First-principles data

- monoclinic AlGaSbAs (#6): DFT (LDA) V/N 25.1 Å3/atom
- BC8 carbon: DFT-PBE V/N 5.6 Å3/atom; vs experimental value: C (Fd-3m): volume = 5.67 Å³/atom (303 K, diffraction)
- CoNiAl2 (P4/mmm): DFT (LDA) V/N 11.1 Å3/atom
- trigonal Sn2CuAu (#164): PET-OMAD-S (machine-learned potential) V/N 20.3 Å3/atom
- trigonal Zn5Ni5Cd2 (#164): DFT-PBEsol V/N 13.9 Å3/atom
- zinc-blende GaP (F-43m): PBE+D3(BJ) V/N 20.7 Å3/atom; vs experimental value: volume = 20.24 Å³/atom (diffraction)
- Sc6Ga2AlInN10 (Amm2): DFT (r2SCAN) V/N 11.0 Å3/atom
- tetragonal zirconium oxide: CHGNet 0.3.0 (machine-learned potential) V/N 11.7 Å3/atom; vs experimental value: volume = 11.13 Å³/atom (diffraction)
- TaPbS2 (P63/mmc): PET-OMAD-S (machine-learned potential) V/N 21.3 Å3/atom
- PbGeCTe (R3m): DFT (LDA) V/N 20.8 Å3/atom
- orthorhombic TiHfN2Br2 (#25): PBE+D3(BJ) V/N 19.6 Å3/atom
- rhombohedral MnSnO3 (manganese metastannate) (#161): rigid-ion Morse (force field) (remark: not the ground state) V/N 11.8 Å3/atom; vs experimental value: MnSnO3 (R-3): volume = 12.02 Å³/atom (diffraction)
- monoclinic Al3Mo3Si2Ge (#5): DFT-PBE V/N 14.7 Å3/atom
- Zn3Si2GeN6 (P31m): DFT-PBE V/N 11.2 Å3/atom
- wurtzite AlN (P63mc): DFT-PBE V/N 10.6 Å3/atom; vs experimental value: volume = 10.43 Å³/atom (diffraction)
- ScIn3Al2N6 (Cm): DFT-PBEsol V/N 13.5 Å3/atom
- C16 CuAl2: DFT-PBEsol V/N 14.5 Å3/atom; vs experimental value: volume = 14.96 Å³/atom (diffraction)
- orthorhombic Hg2CdTe3 (#44): DFT-PBEsol V/N 34.5 Å3/atom
- hexagonal BN (boron nitride) (#187): r²SCAN+rVV10 V/N 8.8 Å3/atom; vs experimental value: BN (F-43m): volume = 5.91 Å³/atom (diffraction)
- orthorhombic Pt2Pd3Sr (#65): DFT-PBE V/N 19.0 Å3/atom
- monoclinic PtSnS2Se2 (#10): PET-OMat-S+D3(BJ) (machine-learned potential) V/N 21.4 Å3/atom
- triclinic SnZnCu2STe3 (#1): DFT-PBEsol V/N 25.6 Å3/atom
- HfZr2N3 (P-3m1): PET-MAD-S 1.6 (machine-learned potential) V/N 12.0 Å3/atom
- triclinic ReSb4 (#2): PET-OMAD-S (machine-learned potential) V/N 26.0 Å3/atom
- AuCu3-type In3Sc: DFT-PBEsol V/N 22.1 Å3/atom; vs experimental value: volume = 22.18 Å³/atom (diffraction)
- InN (indium(III) nitride): PET-MAD-S 1.6 (machine-learned potential) V/N 15.5 Å3/atom; vs experimental value: volume = 15.39 Å³/atom (diffraction)
- monoclinic W3S5Te (#8): PET-OMat-S+D3(BJ) (machine-learned potential) V/N 19.0 Å3/atom
- orthorhombic Pd2CaSi2 (#69): PET-MAD-S 1.6 (machine-learned potential) V/N 17.4 Å3/atom
- monoclinic GaIn3Se4 (#6): PBE+D3(BJ) V/N 27.9 Å3/atom
- rhombohedral TiHfBiLiO6 (#146): DFT (LDA) V/N 11.8 Å3/atom
- triclinic Pd4Te3SeS4 (#1): DFT-PBEsol V/N 20.9 Å3/atom
- rutile titania (#136): SevenNet-l3i5+D3(BJ) (machine-learned potential) V/N 10.5 Å3/atom; vs experimental value: volume = 10.39 Å³/atom (300 K, diffraction)